DFT results

| crystal | symmetry | lab value | functional | result |
|---|---|---|---|---|
| CaLu2O4 | Fd-3m, #227 | CaLu2O4 (CaFe2O4 type, Pnma): density 8.09 g/cm³ (single crystal, X-ray diffraction) | r2SCANh | theoretical smallest direct gap 5.23 eV; calculated density 7.22 g cm⁻³; ΔE vs. competing phases 37 meV atom⁻¹ |
| TiCCl5F3 | P-1, #2 | - | r2SCAN+rVV10 | theoretical smallest direct gap 3.29 eV |
| KCuTe | P4/nmm, #129 | - | HSE06 hybrid DFT | theoretical smallest direct gap 1.76 eV |
| VNICl3 | P-1, #2 | - | HSE06 hybrid DFT | theoretical smallest direct gap 2.43 eV |
| Ti2N2S | P6_3/mmc, #194 | - | HSE06 hybrid DFT | theoretical smallest direct gap 1.46 eV |
| CsCl-type TlI | Pm-3m, #221 | TlI (Cmcm): band gap 2.8 eV | HSE06 hybrid DFT | theoretical smallest direct gap 2.57 eV |
| KFe2Se3 | Cmcm, #63 | - | HSE06 hybrid DFT | theoretical smallest direct gap 2.17 eV |
| InGa2Al2Sb5 | C2, #5 | - | HSE06 hybrid DFT | theoretical smallest direct gap 1.23 eV |
| Li2InGaS4 | Pc, #7 | - | HSE06 hybrid DFT | theoretical smallest direct gap 3.73 eV |
| K2NiF4-type Ca2GeO4 | I4/mmm | - | HSE06 hybrid DFT | theoretical smallest direct gap 5.61 eV |
| YHBr2 | P6_3/mmc, #194 | - | HSE06 hybrid DFT | theoretical smallest direct gap 4.66 eV |
| Rb3PdH3 | P4/mbm | - | HSE06 hybrid DFT | theoretical smallest direct gap 2.55 eV |
| LuHO | P4/nmm | - | HSE06 hybrid DFT | theoretical smallest direct gap 4.29 eV |
| Si2O3(SO4) | Cm, #8 | - | r2SCAN0 | theoretical smallest direct gap 9.00 eV; calculated density 2.30 g cm⁻³; ΔE vs. competing phases 20 meV atom⁻¹ |
| elpasolite Cs2NaLaCl6 | - | - | HSE06 hybrid DFT | theoretical smallest direct gap 6.52 eV |
| W2Br3Cl3 | Amm2, #38 | - | r2SCAN+U+rVV10 | theoretical smallest direct gap 3.68 eV |
| Rb2AsTe2 | P-1, #2 | - | HSE06 hybrid DFT | theoretical smallest direct gap 2.32 eV |
| K4MgZnSn2 | Pmma, #51 | - | HSE06 hybrid DFT | theoretical smallest direct gap 0.53 eV |
| Ba2AgBSe4 | C222, #21 | - | HSE06 hybrid DFT | theoretical smallest direct gap 1.98 eV |
| cubic double perovskite Sr2AlSbO6 | - | - | r2SCANh | theoretical smallest direct gap 4.20 eV; calculated density 5.99 g cm⁻³; ΔE vs. competing phases -32 meV atom⁻¹ |
| TlLu(PO4)2 | C2/m | - | HSE06 hybrid DFT | theoretical smallest direct gap 4.06 eV; calculated density 5.92 g cm⁻³; ΔE vs. competing phases 35 meV atom⁻¹ |
| Cs2NaTaTe4 | C2, #5 | - | HSE06 hybrid DFT | theoretical smallest direct gap 2.19 eV |
| beta-Na2S2 | P63/mmc | - | r2SCAN+rVV10 | theoretical smallest direct gap 1.58 eV |
| CuGa2AlO5 | P-6m2 | - | HSE06 hybrid DFT | theoretical smallest direct gap 4.10 eV; calculated density 5.59 g cm⁻³; ΔE vs. competing phases 40 meV atom⁻¹ |
| LiCoMnO4 | Imma, #74 | - | GGA-PBE | theoretical smallest direct gap 0.75 eV |
| Cs3PbF5 | Pm, #6 | - | HSE06 hybrid DFT | theoretical smallest direct gap 5.76 eV |
| KMn2AsS | Cmcm, #63 | - | HSE06 hybrid DFT | theoretical smallest direct gap 2.21 eV |
| BaSiTeO6 | P312, #149 | - | HSEsol | theoretical smallest direct gap 5.77 eV; calculated density 5.29 g cm⁻³; ΔE vs. competing phases -4 meV atom⁻¹ |
| Ge2Si7Cl | R-3m | - | HSE06 hybrid DFT | theoretical smallest direct gap 1.86 eV |
| AgAsSe2 | Cc | AgAsSe2 (rocksalt (B1), Fm-3m): band gap 0.9 eV | HSE06 hybrid DFT | theoretical smallest direct gap 1.04 eV |
| BaCuBi | P63/mmc | - | HSE06 hybrid DFT | theoretical smallest direct gap 0.25 eV; calculated density 7.29 g cm⁻³; ΔE vs. competing phases -37 meV atom⁻¹ |
| CaMgZnN2 | P3m1 | CaMgZnN2 (alloy, P-3m1): band gap 2.45 eV (300 K, band-to-band photoluminescence peak) | HSE06 hybrid DFT | theoretical smallest direct gap 2.39 eV |